First-principles data

Within SevenNet-0 (machine-learned potential), La2AsTe (P4/mmm) is found to have a lowest optical phonon at the zone centre (negative if imaginary) of 31.22 cm⁻¹. Within optB88-vdW, monoclinic Cs2Li3At5 (No. 12) is found to have a hole mass (harmonic mean over directions) of 0.760 m_e. Within GGA-PBEsol, ZnGaPO (Pca21) is found to have a volume of 15.5 Å³ per atom. Within GGA-PBEsol, BeZnTe2 (Pmc21) is found to have a static dielectric constant of 9.8. Within GGA-PBEsol, cubic V3SnN (No. 221) is found to have a density of states within about 0.2 eV of the Fermi level of 1.059 states/eV per atom, a shear modulus (Hill average) of 93.19 GPa, a Young's modulus (Hill average) of 244.7 GPa, an elastic constant C11 of 368.7 GPa, an elastic constant C12 of 142.3 GPa and an elastic constant C44 of 81.81 GPa. Within r²SCAN, hexagonal KCdP (No. 187) is found to have a formation energy of -0.45 eV per atom. Within PET-OMat-S (machine-learned potential), NaSbS2 (Pm) is found to have a lowest optical phonon at the zone centre (negative if imaginary) of 83.10 cm⁻¹. zinc-blende CdTe (F-43m) (+2% biaxial strain in the (111) plane) was studied in HSE, where its theoretical band gap equals 1.33 eV. In the lab, unstrained CdTe (sphalerite, F-43m) shows a band gap of 1.5 eV (at Γ). Within HSE06+D3(BJ), trigonal Hf3S2Se3Te (No. 156) (-2.4% biaxial strain in the (0001) plane) is found to have a volume of 22.7 Å³ per atom. Within SevenNet-l3i5+D3(BJ) (machine-learned potential), monoclinic Ge2SSe3 (No. 8) (-3.6% biaxial strain in the (001) plane) is found to have a volume of 25.4 Å³ per atom. Within r2SCAN+SOC, tetragonal Ge5SSe3Te (No. 107) is found to have a formation energy of -0.10 eV per atom. orthorhombic Ga3AlAs2Sb2 (No. 35) was studied in r²SCAN, where its lattice constant a equals 8.355 Å, its lattice constant b equals 8.356 Å, its lattice constant c equals 5.917 Å, its density equals 5.061 g/cm³ and its mean distance to the nearest neighbour equals 2.528 Å. AgCNS (R3m) (+0.5% uniaxial strain along [1-100]) was studied in r²SCAN, where its theoretical band gap equals 2.58 eV. In experiments on AgCNS (C2/c), the band gap is 3.4 eV (powder, nanostructure, diffuse reflectance). tetragonal MoCuAl4 (No. 123) was studied in r²SCAN, where its lattice constant a equals 3.953 Å, its lattice constant c equals 6.535 Å, its density equals 4.349 g/cm³ and its mean distance to the nearest neighbour equals 2.514 Å. MoNiGa (Imma) was studied in r²SCAN, where its lattice constant a equals 4.757 Å, its lattice constant b equals 4.885 Å, its lattice constant c equals 6.685 Å, its density equals 9.593 g/cm³ and its mean distance to the nearest neighbour equals 2.512 Å. Within GGA-PBEsol, tetragonal TiRu4Al3 (No. 139) (remark: without LO-TO splitting) is found to have a highest zone-center phonon frequency of 356 cm⁻¹. rhombohedral NaAg2AlCl6 (No. 146) was studied in r2SCAN+SOC, where its volume equals 22.4 Å³ per atom. tetragonal Mo5Ge2Si3 (No. 123) was studied in r2SCAN+rVV10, where its volume equals 14.3 Å³ per atom. Within CHGNet 0.3.0 (machine-learned potential), rhombohedral W2NiAl3 (No. 166) (-3% uniaxial strain along [0001]) (remark: without LO-TO splitting) is found to have a highest zone-center phonon frequency of 529 cm⁻¹. rhombohedral InAlSb2 (No. 160) (+0.75% biaxial strain in the (0001) plane) was studied in PBEsol+D3, where its theoretical smallest direct gap equals 0.286 eV. orthorhombic Rb2CuAuC4 (No. 47) (at 1 GPa) was studied in r²SCAN, where its lowest optical phonon at the zone centre (negative if imaginary) equals 26.12 cm⁻¹. Within r²SCAN, cubic Ni2PbO4 (No. 227) is found to have a volume of 11.7 Å³ per atom. tetragonal MgCuZn2Se4 (No. 121) (on the lattice of MgAgZn2Se4) was studied in r²SCAN, where its lowest optical phonon at the zone centre (negative if imaginary) equals 77.12 cm⁻¹. Within vdW-DF-cx, orthorhombic In2Al2NP3 (No. 25) (-1.5% uniaxial strain along [010]) is found to have a theoretical band gap of 0.18 eV. Within GGA-PBEsol, triclinic GaPSSe3 (No. 1) (+0.5% biaxial strain in the (001) plane) (remark: without LO-TO splitting) is found to have a highest zone-center phonon frequency of 501 cm⁻¹. Within HSE, hexagonal MgO (No. 176) (remark: doubtful: it includes the strain energy of another functional's geometry) is found to have a formation energy of -2.63 eV per atom. As measured, MgO (Fm-3m) has a formation enthalpy of -597.98 kJ/mol (298 K). tetragonal BeAg2SiS4 (No. 121) was studied in r²SCAN, where its mean electronic relative permittivity equals 5.847, its long-wavelength refractive index (mean over directions) equals 2.418 and its birefringence (extraordinary less ordinary index) equals 0.195. Within rSCAN, cubic Lu3ZrO (No. 221) is found to have a volume of 21.0 Å³ per atom. Within GGA-PBEsol, B2 RuAl is found to have a density of states within about 0.2 eV of the Fermi level of 0.780 states/eV per atom and a mean Fermi velocity of 5.663 10⁵ m/s. monoclinic Mg2Pd3Sn (No. 12) was studied in HSE12, where its volume equals 16.4 Å³ per atom. monoclinic Ir2Ag5 (No. 12) was studied in GGA-PBEsol (remark: without LO-TO splitting), where its highest zone-center phonon frequency equals 200 cm⁻¹. Within WC, hexagonal LaCu2Al (No. 194) is found to have a volume of 19.2 Å³ per atom.